Calculated properties

r2SCAN predicts that Ir<sub>5</sub>Eu<sub>2</sub>P<sub>2</sub> [R-3m] has a net magnetization of 1.48 μB/atom.
r2SCAN gives Ni5Ga3 [Pmm2] an average volume per atom of 11.5 Å^3/atom. Experimentally, Ni5Ga3 (Cmmm) has a volume of 11.92 Å³/atom (diffraction).
PBE predicts that GaZnRh<sub>4</sub>Co<sub>2</sub> [R-3m] has a formation energy from the elements of -0.20 eV per atom.
PBE predicts that PdMg [P4/mmm] has a net magnetization of 0.00 μB/atom.
r2SCAN+U gives V<sub>3</sub>Ca<sub>2</sub>O<sub>8</sub> [C2/m] a formation energy from the elements of -2.84 eV per atom.
r2SCAN+U predicts that Mg<sub>4</sub>Ni<sub>3</sub>O<sub>7</sub>H<sub>2</sub>F<sub>2</sub> [P3m1] has a mass density of 4.06 g cm⁻³, a formation energy with respect to competing phases of 45 meV per atom and an electronic density of states at the Fermi level N(E<sub>F</sub>) of 0.07 per eV per atom.
HSE06 gives TaKB<sub>2</sub>O<sub>6</sub> [Cc] a computed band gap of 5.31 eV.
r2SCAN predicts that Ba2LaBiO6 [C2/m] has a mass density of 7.00 g cm⁻³ and a formation energy with respect to competing phases of -85 meV per atom.